{"compound": "monoclinic GeSi₃O₈", "space_group": "#12", "method": "DFT (LDA)", "lattice constant a [Å]": 8.419, "lattice constant b [Å]": 5.451, "lattice constant c [Å]": 4.222}
{"compound": "tetragonal In (indium metal)", "space_group": "#139", "method": "DFT-r2SCAN", "remark": "doubtful: the k-mesh, or the interpolation on it, may be too coarse", "lattice constant a [Å]": 3.380, "lattice constant c [Å]": 4.597, "experiment": "a = 3.25, c = 4.95 Å (A6, body-centred tetragonal cell)"}
{"compound": "6H-CdI2", "space_group": "P3m1", "method": "PBE+D3(BJ)", "lattice constant a [Å]": 4.247, "lattice constant c [Å]": 20.45}
{"compound": "trigonal Ga₅AlN₆", "space_group": "#156", "system": "P replacing N (site 1 of 6), 1 out of 24", "method": "DFT-PBEsol", "lattice constant a [Å]": 3.197, "lattice constant c [Å]": 15.62, "mean distance from the doped site to its 4 nearest neighbours [Å]": 2.178, "change in volume per atom [%]": 2.748}
{"compound": "Y2InN3", "space_group": "I4/mmm", "system": "Sn substituting for In, 1 in 5", "method": "DFT-PBEsol", "lattice constant a [Å]": 3.409, "lattice constant c [Å]": 14.32, "mean distance from the doped site to its 6 nearest neighbours [Å]": 2.351, "change in volume per atom [%]": 0.486}
{"compound": "rhombohedral ZnSnAsSb", "space_group": "#160", "method": "DFT-PBEsol", "lattice constant a [Å]": 4.258, "lattice constant c [Å]": 21.19, "density [g/cm³]": 5.702, "mean distance to the nearest neighbour [Å]": 2.582, "shortest distance between two atoms [Å]": 2.481}
{"compound": "trigonal SnSi₅", "space_group": "#156", "system": "Ga replacing Si (site 2 of 5), 20% Ga substitution", "method": "DFT-r2SCAN", "lattice constant a [Å]": 3.979, "lattice constant c [Å]": 10.01, "mean distance from the doped site to its 4 nearest neighbours [Å]": 2.441}
{"compound": "GaAl2As2Sb", "space_group": "P3m1", "method": "DFT-PBEsol", "lattice constant a [Å]": 4.129, "lattice constant c [Å]": 10.12, "density [g/cm³]": 4.393, "mean distance to the nearest neighbour [Å]": 2.492, "shortest distance between two atoms [Å]": 2.462}
{"compound": "orthorhombic ZrVP", "space_group": "#62", "method": "DFT-r2SCAN", "lattice constant a [Å]": 6.608, "lattice constant b [Å]": 3.514, "lattice constant c [Å]": 7.897, "experiment": "a = 6.602, b = 3.538, c = 7.908 Å (diffraction, on the paper's own axes)"}
{"compound": "monoclinic Ga₆N₅P", "space_group": "#8", "method": "DFT-r2SCAN", "lattice constant a [Å]": 17.17, "lattice constant b [Å]": 3.287, "lattice constant c [Å]": 5.374}
{"compound": "rhombohedral FeNiSi₄", "space_group": "#166", "method": "DFT-PBE", "lattice constant a [Å]": 3.807, "lattice constant c [Å]": 18.75}
{"compound": "rhombohedral Ga₅AsSb₄", "space_group": "#160", "method": "DFT-PBEsol", "lattice constant a [Å]": 4.262, "lattice constant c [Å]": 52.16}
{"compound": "monoclinic ZrSnS₄", "space_group": "#7", "method": "DFT-r2SCAN", "lattice constant a [Å]": 6.152, "lattice constant b [Å]": 6.556, "lattice constant c [Å]": 6.392}
{"compound": "monoclinic Cs₂S₃ (dicesium trisulfide)", "space_group": "#9", "system": "P replacing S (4-fold site), 1 out of 18", "method": "DFT-PBEsol", "lattice constant a [Å]": 7.618, "lattice constant b [Å]": 10.94, "lattice constant c [Å]": 7.994, "mean distance from the doped site to its 2 nearest neighbours [Å]": 2.084, "change in volume per atom [%]": 0.557}
{"compound": "trigonal YScN₂", "space_group": "#156", "method": "DFT (LDA)", "lattice constant a [Å]": 3.276, "lattice constant c [Å]": 16.05}
{"compound": "monoclinic GeSiAs₂O", "space_group": "#9", "method": "DFT-PBEsol", "lattice constant a [Å]": 10.54, "lattice constant b [Å]": 6.343, "lattice constant c [Å]": 6.096, "density [g/cm³]": 4.345, "mean distance to the nearest neighbour [Å]": 1.988, "β of the conventional cell [°]": 90.43}